Simulation summary

Within LDA, MoVTe2Se2 (space group P3m1) (+0.5% biaxial strain in the (0001) plane) is found to have an average volume per atom of 21.9 Å^3/atom. Within PBEsol, GaScN2 (space group R-3m) is found to have an average volume per atom of 10.3 Å^3/atom. Within PBE, RbO4I (space group I41/a) is found to have an average volume per atom of 20.6 Å^3/atom. When it is measured, the volume is 19.04 Å³/atom (diffraction). Within SevenNet-0+D3(BJ) (machine-learned potential), Ca2CdSnCl8 (space group P4mm, tetragonal) (at a pressure of 4.5 GPa) is found to have an average volume per atom of 23.8 Å^3/atom. hexagonal gadolinia (-3% uniaxial strain parallel to [1-100]) was studied in PBEsol, where its average volume per atom equals 13.8 Å^3/atom. In experiments on unstrained Gd2O3 (Ia-3), the volume is 15.70 Å³/atom (diffraction). Within PBEsol, TaNbMoSi6 (space group P2, monoclinic) (-1% uniaxial strain parallel to [001]) is found to have an average volume per atom of 13.9 Å^3/atom. rock-salt ZrC (space group Fm-3m) (+1.5% uniaxial strain along [001]) was studied in PBE, where its average volume per atom equals 13.2 Å^3/atom. In experiments on unstrained ZrC (Fm-3m), the volume is 12.98 Å³/atom (298 K, diffraction). Within PBEsol, LaTi2SbO6 (space group Cm, monoclinic) is found to have an average volume per atom of 12.3 Å^3/atom. Within PBEsol, SrAl2ZrO6 (space group R32) (at 4 GPa) is found to have an average volume per atom of 10.0 Å^3/atom. Within PBEsol, In2GaAl3N6 (space group Cm, monoclinic) is found to have an average volume per atom of 12.2 Å^3/atom. Nb2Ti2Se5Te3 (space group Pm, monoclinic) was studied in r²SCAN+D3(BJ), where its average volume per atom equals 24.2 Å^3/atom. Within MACE-MPA-0 (machine-learned potential), Nb (space group Im-3m) is found to have an average volume per atom of 18.2 Å^3/atom. In the lab, it shows a volume of 18.56 Å³/atom (diffraction). Within MACE-MPA-0 (machine-learned potential), body-centered cubic tantalum is found to have an average volume per atom of 18.3 Å^3/atom. In the lab, it shows a volume of 18.06 Å³/atom (diffraction). Ni3Au2Ag3Sn4 (space group P2/m) was studied in PBE, where its average volume per atom equals 18.3 Å^3/atom. InAuO (space group Cmme, orthorhombic) (at a pressure of 9 GPa) was studied in PET-OMat-S (machine-learned potential), where its average volume per atom equals 17.8 Å^3/atom. Ba2TiPbO6 (space group P4/mmm, tetragonal) was studied in SevenNet-l3i5 (machine-learned potential), where its average volume per atom equals 14.8 Å^3/atom. Within MACE-MPA-0 (machine-learned potential), PtNi2 (space group Cmcm, orthorhombic) is found to have an average volume per atom of 12.6 Å^3/atom. Within PET-OMat-S (machine-learned potential), Ti2TaNbB8 (space group Pmmm, orthorhombic) ((100) biaxial strain, ε = +3%) is found to have an average volume per atom of 9.4 Å^3/atom. Within r2SCAN, Ba2BiNbO6 (space group P4/mmm) (at 5 GPa) is found to have an average volume per atom of 15.2 Å^3/atom. RbCa4AsO3 (space group P-6m2, hexagonal) (-1.6% uniaxial strain parallel to [0001]) was studied in PBE, where its average volume per atom equals 24.7 Å^3/atom. LiBSe2 (space group R3m, rhombohedral) was studied in PBEsol, where its average volume per atom equals 18.3 Å^3/atom. MoCo2 (space group Fd-3m) (+2.4% biaxial strain in the (001) plane) was studied in PBEsol, where its average volume per atom equals 12.0 Å^3/atom. Within PET-OMat-S (machine-learned potential), K3FeF6 (space group Fm-3m) is found to have an average volume per atom of 17.8 Å^3/atom. Zn2SeS (space group P-4m2) was studied in SCAN, where its average volume per atom equals 20.9 Å^3/atom. TaNbN (space group P3m1, trigonal) was studied in r2SCAN, where its average volume per atom equals 13.6 Å^3/atom. Within SevenNet-0 (machine-learned potential), PdCd2 (space group I4/mcm, tetragonal) is found to have an average volume per atom of 20.3 Å^3/atom. SnSi2O6 (space group C2, monoclinic) was studied in rVV10, where its average volume per atom equals 14.0 Å^3/atom. Within PET-OMat-S (machine-learned potential), In2Ga5As2Sb5 (space group Cm, monoclinic) ((100) biaxial strain, ε = +1%) is found to have an average volume per atom of 30.3 Å^3/atom. Cd4CuGaO6 (space group P2/m, monoclinic) was studied in PET-OMat-S (machine-learned potential), where its average volume per atom equals 12.9 Å^3/atom. Ga2AlPAs2 (space group I-4m2) (+2% biaxial strain in the (001) plane) was studied in PET-MAD-S 1.6 (machine-learned potential), where its average volume per atom equals 22.4 Å^3/atom. GdGaB4 (space group Cmmm) was studied in PBE+U, where its average volume per atom equals 10.8 Å^3/atom. alpha-alane (at a pressure of 4.5 GPa) was studied in PBE, where its average volume per atom equals 7.6 Å^3/atom. In experiments on AlH3 (Pnnm) at ambient pressure, the volume is 9.52 Å³/atom (293 K, diffraction).